Computed values

BiSn4Ga2As (space group Aem2); r2SCAN; volume 31 Å³ per atom
C10H8N6 (space group P21), at 1.5 GPa; LDA; volume 9 Å³ per atom [lab value: C10H8N6 (P21) at ambient pressure: volume 9.85 Å³/atom (296 K, diffraction)]
InAuCoSb (space group Pm), Pm ordered phase, 50% dissimilar pairs; PBEsol; volume 19 Å³ per atom
Cu3Au-type Pt3V; vdW-DF-cx; volume 15 Å³ per atom [lab value: volume 14.49 Å³/atom (diffraction)]